Simulation summary

At the PBE+D3(BJ) level, W2S3Se in P3m1, no. 156 (-1% biaxial strain in the (0001) plane) shows an ε(0) of 12.1. At the r²SCAN level, Pd6TlBBi in P-6, no. 174 shows an average DOS within approximately ±0.2 eV of the Fermi level of 0.341 states/eV per atom. According to PET-OMat-S (machine-learned potential), InTlSe2 in I4/mcm, no. 140 has a Hill-averaged shear modulus GH of 8.99 GPa, a Young's modulus E in the Hill approximation of 23.72 GPa, an elastic modulus C11 of 32.20 GPa, an elastic modulus C12 of 13.88 GPa, an elastic modulus C13 of 11.50 GPa and an elastic modulus C33 of 67.15 GPa. When it is measured, the C11 is 42.11 GPa (single crystal, ultrasonic pulse-echo overlap), the C12 is 12.59 GPa (single crystal, ultrasonic pulse-echo overlap), the C13 is 8.93 GPa (single crystal, ultrasonic pulse-echo overlap) and the C33 is 83.54 GPa (single crystal, ultrasonic pulse-echo overlap). According to GGA-PBEsol, Cs2LiGaH4F2 in C2/m (+1% uniaxial strain along [001]) has a strain energy Es of 0.272 meV/atom and a uniaxial tensile stress (negative in compression) of 0.559 GPa. According to GGA-PBE, InLi3 in Fm-3m, no. 225 (+3% uniaxial strain along [110]) has a ρ of 3.020 g/cm3, a mean nearest-neighbour (NN) spacing of 2.874 angstrom, a smallest first-neighbour distance of indium of 2.879 angstrom, a maximum distance from In to its first-shell neighbors of 2.911 angstrom and a mean transverse normal strain of -0.642 %. At the PET-OMat-S (machine-learned potential) level, Cd3Mn in P4/mmm, no. 123 (remark: doubtful: it relaxed to a cell whose proportions differ from the given one's by over 8%) shows a K0 of 48 GPa. At the GGA-PBE level, rhombohedral Sb in R-3m, no. 166 (-1% biaxial strain in the (0001) plane) shows a strain energy Es of 2.021 meV/atom and a mean in-plane stress σ∥ (positive = tensile) of -0.869 GPa. At the GGA-PBEsol level, GeSi7 in Pmm2, no. 25 shows a maximum distance from Si to its first-shell neighbors of 2.396 angstrom. According to PBE+D3(BJ), GaInNSb in Pmm2, no. 25 has an atomic volume of 21.3 Å3/atom. According to GGA-PBE, a two-dimensional structure of ZrHfSe4 (-1.5% uniaxial strain along a shortest lattice vector) has a calculated band-gap energy of 0.30 eV. At the PET-OMat-S (machine-learned potential) level, 4H-SiC (+2.25% biaxial strain in the (0001) plane) shows a lowest zone-center optical phonon frequency (negative if imaginary) of 192.1 1/cm. According to GGA-PBE, Ti3ZrN4 in Cmmm, no. 65 (-1.6% biaxial strain in the (001) plane) has an atomic volume of 10.1 Å3/atom. According to GGA-PBEsol, GaIn5Sb6 in Pm, no. 6 (+1.2% uniaxial strain along [010]) (remark: doubtful) has a strain energy Es of 0.783 meV/atom. According to PBE+U, VCrCs2F10 in Pmc2_1, no. 26 has an atomic volume of 18.8 Å3/atom. According to HSE, Mn2Ta2O7 in Fd-3m (remark: not the ground state) has a maximum local spin moment of 4.640 μ_B. At the LDA level, NiO in R-3m, no. 166 shows a K0 of 253 GPa. As measured, it has a bulk modulus of 170.99 GPa (trigonal, single crystal, 296 K, isothermal, Hill average, ultrasonic pulse).